Q: What does HSE06 hybrid DFT give for V2PdGa in P4/mmm?
A: The DOS within ~0.2 eV of EF is 0.735 states/eV per atom and the average Fermi velocity is 4.084 10⁵ m/s.

Task: estimate the GGA-PBEsol result for Hf4RhZn in P4/mmm, tetragonal (+3% biaxial strain in the (001) plane, other dimensions held) (remark: without LO-TO splitting).
Answer: top zone-centre optical mode 163 cm-1

Q: What does GGA-PBEsol give for KMgCuSe2 in P2/c, monoclinic (at 2 GPa)?
A: The lowest optical phonon frequency at Γ (imaginary shown as negative) is -56.04 cm-1, the mean electronic dielectric constant ε∞ is 5.546 and the directionally averaged long-wavelength refractive index is 2.355.

Q: What does HLE17 give for ordered CuIn0.5Ga0.5O2 in P2/m, monoclinic (remark: doubtful)?
A: The hole effective mass mh* harmonically averaged over directions is 1.695 m_0.

Task: estimate the GGA-PBEsol result for Ga3AlSb4 in Amm2 (+2.4% uniaxial strain along [001]) (remark: doubtful: the gap is so narrow that the bands may be crossed or inverted).
Answer: calculated minimum vertical band gap 0.056 eV

Q: What does GGA-PBEsol give for AlB2-type ScB2 in P6/mmm?
A: The V/N is 9.8 A^3/atom.
In the lab, it shows a volume of 10.08 Å³/atom (diffraction).

Q: What does OFR2 give for Co2FeSi in Fm-3m?
A: The magnetic moment per atom is 1.42 Bohr magnetons per atom.
In experiments on it, the saturation moment per atom is 1.49 μB (bulk).

Task: estimate the GGA-PBEsol result for Ga2BiPO8 in Cmmm, orthorhombic.
Answer: bulk modulus B0 190 GPa

Task: estimate the r2SCAN meta-GGA result for Zr2NS in P6_3/mmc, hexagonal (on the lattice of Zr2CS).
Answer: basal-plane resistivity due to electron-phonon scattering at 300 K 26.20 micro-ohm cm, phonon-limited electrical resistivity ρc at 300 K 69.14 micro-ohm cm, λ 0.730 and electronic mean free path ℓ at 300 K 3.914 nm

Task: estimate the r2SCAN meta-GGA result for SrCo2Ge2 in I4/mmm.
Answer: DOS within ~0.2 eV of EF 0.359 states/eV per atom

Task: estimate the WC result for ZrAuAg2 in Pmm2.
Answer: formation energy -0.22 eV/atom

Task: estimate the HSE06 hybrid DFT result for Ag4CuIn in P3m1, trigonal.
Answer: calculated E_gap 0.00 eV

Task: estimate the WC result for Zr5Co in P4/mmm, tetragonal (+4.5% shear strain between [100] and [001]).
Answer: DOS within ~0.2 eV of EF 1.094 states/eV per atom, strain energy 6.195 meV per atom and σ_shear 2.197 GPa

Task: estimate the GGA-PBEsol result for ordered SrS0.5Se0.5 in R-3m, rhombohedral.
Answer: calculated minimum vertical band gap 2.624 eV

Task: estimate the GGA-PBEsol result for ordered Zr0.5Ti1.5N2O in Cm, monoclinic (remark: doubtful).
Answer: low-frequency dielectric constant 101.3

Q: What does DFT-LDA give for NbGa in Cmcm, orthorhombic?
A: The average Fermi velocity is 4.556 10⁵ m/s.

Task: estimate the GGA-PBEsol result for Ru2RhCo in P2/m, monoclinic.
Answer: aggregate compressional wave velocity VP 6.945 km s⁻¹, transverse elastic wave velocity in the polycrystal 4.054 km s⁻¹ and θD^el 574.5 K

Q: What does GGA-PBEsol give for Y6Ag3AuIn2 in I4mm, tetragonal?
A: The aggregate compressional wave velocity VP is 3.948 km s⁻¹, the transverse elastic wave velocity in the polycrystal is 2.048 km s⁻¹ and the θD^el is 237.5 K.

Q: What does HSEsol give for CuIrNi2Al4 in Pmm2, orthorhombic (remark: doubtful: the k-mesh, or the interpolation on it, may be too coarse)?
A: The DOS within ~0.2 eV of EF is 0.228 states/eV per atom.

Q: What does r2SCAN meta-GGA give for TiIr5P in P4/mmm, tetragonal (remark: without LO-TO splitting)?
A: The top zone-centre optical mode is 360 cm-1.

Q: What does GGA-PBEsol give for La6Zr3O2 in I4/mmm, tetragonal?
A: The V/N is 26.8 A^3/atom.

Task: estimate the r2SCAN meta-GGA result for La4SeO3 in Pm-3m.
Answer: DOS within ~0.4 eV of EF 0.519 states/eV per atom, Hill shear modulus 56.83 GPa, modulus of elasticity (Hill average) 144.3 GPa, ω_max(Γ) of the simulation cell 310.6 cm-1, alloy formation enthalpy from the Fm-3m parent compounds LaSe and LaO 352.0 meV per atom and polycrystalline Poisson's ratio ν (Hill average) 0.270

Task: estimate the WC result for Cs2AuI in R-3m.
Answer: calculated minimum vertical band gap 3.167 eV

Task: estimate the r2SCAN-L result for RbAu2PTe4 in I222, orthorhombic.
Answer: hole effective mass mh* harmonically averaged over directions 0.728 m_0